Cu3Fe4AuO8 (space group R-3m) by PBE0 => calculated bandgap 2.08 eV
Nd2O3 (space group P-3m1) by HSE06 (remark: 4f levels left out) => calculated bandgap 5.26 eV; vs observed: band gap 4.6 eV
BaIn2Se4 (space group Fddd) by HSEsol => calculated bandgap 2.63 eV; vs observed: band gap 2.62 eV (single crystal, 11 K, optical energy gap)
Cs2SnSbF (space group R3m) by HSE06 => calculated bandgap 1.35 eV
Rb7Na3Er4GeF24 (space group R3) by HSE06 (remark: 4f levels left out) => calculated bandgap 6.56 eV
Tl2Pb2O3 (space group I213) by HSE06 with spin-orbit coupling => calculated bandgap 2.65 eV
Mo9Si7 (space group I-42m) by r2SCAN => calculated bandgap 0.00 eV
Cd2AuGaTe4 (space group I-4) by HSE06 => calculated bandgap 0.82 eV
rock-salt KH by HSE06 => calculated bandgap 4.50 eV
Ni2SnAs (space group Pmmn) by r2SCAN => calculated bandgap 0.00 eV
CrTi2V2O8 (space group Pc) by r2SCAN+U => calculated bandgap 0.43 eV
Zr2TiGeO8 (space group I-42m) by HSE06 => calculated bandgap 3.97 eV
Rb3Li4Mg4H5F10 (space group Amm2) by HSE06 => calculated bandgap 6.40 eV
MgGe3Te4 (space group R-3m) by HSE06 => calculated bandgap 0.55 eV
Ba3SiO (space group Pnma) by HSE06 => calculated bandgap 0.60 eV; vs observed: band gap 0.62 eV (orthorhombic inverse perovskite, ceramic, 300 K, diffuse reflectance)
SrScRhO4 (space group Pnma) by HSE06 => calculated bandgap 3.09 eV
MgBeSe2 (space group I-42d) by HSE06 => calculated bandgap 3.65 eV
NdBiHf2O7 (space group Cc) by HSE06 (remark: 4f levels left out) => calculated bandgap 4.98 eV
Pb4Zr3TiO12 (space group Pm) by HSEsol => calculated bandgap 3.83 eV
LiCu4B10C10N10I5 (space group P1) by HSE06 => calculated bandgap 0.85 eV
LiMoO3 (space group Cc) by r2SCAN+U => calculated bandgap 0.39 eV
TiGeTe (space group P4/nmm) by optB86b-vdW => calculated bandgap 0.00 eV
AgCd2InSb4 (space group Pc) by r2SCAN => calculated bandgap 0.08 eV
BePt4S5 (space group P-4m2) by r2SCAN => calculated bandgap 0.86 eV